At the r2SCAN meta-GGA level, the (20-3) surface of Y3U2Ru4 (space group C2/m) shows an E_surf of 1.26 J/m2.
According to r2SCAN meta-GGA, Ti2ON (space group P4/mmm, no. 123) has an average C_abs/V of a small sphere in water (λ = 700–1350 nm) of 1.44 μm² per μm³ and an average C_abs/V of a small sphere in water (λ = 400–700 nm) of 47.1 μm² per μm³.
At the r2SCAN meta-GGA level, Zr4N (space group Cmce) shows a mass per unit volume of 6.44 g/cm^3, an E_compound − E_competing phases of -2 meV per atom, a cohesive energy of 6.34 eV per atom and a density of states at the Fermi energy of 0.55 per eV per atom.
According to isotropic Eliashberg theory in r²SCAN, ordered Zr0.8Ti0.2N (space group I4/m, no. 87) has a T_c (iso. Eliashberg, r2SCAN) of 15.3 K.
At the r²SCAN+rVV10 level, MgCdZn2Se4 (space group I-4, no. 82) shows a V/N of 24.7 Å³/atom.
When LaCuSi (P63/mmc) is measured, the volume is 21.41 Å³/atom (diffraction). At the r2SCAN meta-GGA level, LaCuSi (space group P63/mmc) shows a V/N of 21.5 Å³/atom.
According to HSE06 hybrid DFT, SrY2Si3O10 (space group P-1, no. 2) has a calculated E_g of 6.86 eV.
At the Boltzmann equation in r²SCAN level, CaTi4O9 (space group P4/n) shows a fractional contribution of intermode tunnelling to κ_ph at room temperature from the phonon Boltzmann equation in r2SCAN of 11.01 %, an anisotropy factor κ_lat(max)/κ_lat(min) at room temperature from the BTE with the r2SCAN meta-GGA of 1.51, a smallest eigenvalue of the κ_L tensor at room temperature (r2SCAN-BTE) of 4.08 W/(m K), an average frequency-normalised phonon linewidth at room temperature (Boltzmann transport, r2SCAN) of 1.46 % and a directionally averaged lattice contribution to the thermal conductivity at room temperature (DFT, r2SCAN) of 5.46 W/(m K).
At the r2SCAN meta-GGA level, AgCuS3 (space group C2/c, no. 15) shows a magnetic moment of 0.00 Bohr magnetons per atom.
According to HSE06 with spin-orbit coupling, LaCCl (space group C2/m, no. 12) has a calculated E_g of 0.00 eV.
Experiment gives ScS (Fm-3m) a volume of 17.23 Å³/atom (diffraction). At the r2SCAN meta-GGA level, rock salt scandium monosulphide shows a V/N of 17.7 Å³/atom.
At the Boltzmann equation in r²SCAN level, MgBe2Se3 (space group Cc) shows a fractional contribution of intermode tunnelling to κ_ph at room temperature from the phonon Boltzmann equation in r2SCAN of 0.98 %, an anisotropy factor κ_lat(max)/κ_lat(min) at room temperature from the BTE with the r2SCAN meta-GGA of 1.06, a smallest eigenvalue of the κ_L tensor at room temperature (r2SCAN-BTE) of 18.92 W/(m K), an average frequency-normalised phonon linewidth at room temperature (Boltzmann transport, r2SCAN) of 0.60 %, an orientation-averaged phonon thermal conductivity at room temperature from r²SCAN Boltzmann transport calculations of 19.37 W/(m K) and an average lattice thermal conductivity at room temperature for a grain size of 20 nm (r2SCAN) of 4.18 W/(m K).
According to r2SCAN meta-GGA, KHg12 (space group Im-3, no. 204) has a formation energy per atom of -0.08 eV per atom.
At the r2SCAN meta-GGA level, the (041) Pd5In3 surface (space group Pbam, no. 55) shows a WF of 4.61 eV.
At the r2SCAN meta-GGA level, La6Pd2Ag (space group P-31m, no. 162) shows a formation energy per atom of -0.28 eV per atom.
According to r2SCAN meta-GGA, Ga2AsSe (space group P4/mmm, no. 123) has a V/N of 19.5 Å³/atom.
According to r2SCAN meta-GGA, the (10-10) LiMgIn surface (space group P3m1, no. 156) (remark: perhaps lowered by a distortion) has an E_surf of 0.60 J/m2.
According to r²SCAN with independent particles and HSE06's gap, at long wavelengths, hexagonal YGaO3 (space group P63cm) has an IPA birefringence Δn(0) in the static limit of 0.007 and a long-wavelength refractive index (IPA) of 1.91.
At the r2SCAN meta-GGA level, the (100) LiMgAg3 surface (space group P21/m, no. 11) shows an E_surf of 0.93 J/m2.
According to r²SCAN+rVV10, Ca2TlPb5 (space group Pbam) has a hyperbolic bandwidth of 0.00 eV, a chroma C* of 2, a L* of 93, an a* value of 1, a colour coordinate b* of 2 and a minimum plasma frequency over polarization directions of 5.48 eV.
As measured, Sr3Ga3TaSi2O14 (P321) has a density of 5.12 g/cm³ (langasite type, single crystal, 298 K). At the HSE06 hybrid DFT level, langasite-type strontium tantalum gallium silicate shows a calculated minimum vertical gap between the valence and conduction bands of 5.90 eV, a mass per unit volume of 5.08 g/cm^3 and an E_compound − E_competing phases of -14 meV per atom.
As measured, MgS (rock salt, Fm-3m) has a static permittivity of 11. According to r²SCAN+rVV10, MgS (space group F-43m) has a static dielectric constant ε_0 of 6.2.
At the Boltzmann equation in r²SCAN+U level, Mg4VO5 (space group C2/m, no. 12) (temperature: 300, grain: 50) shows a mean relative phonon linewidth at room temperature (BTE, r2SCAN+U) of 0.68 % and a relative contribution of phonon coherences to the lattice thermal conductivity at room temperature (BTE, r2SCAN+U) of 1.82 %.
According to HSE06 hybrid DFT, GeMoO4 (space group I41md) has a formation energy per atom of -1.74 eV per atom.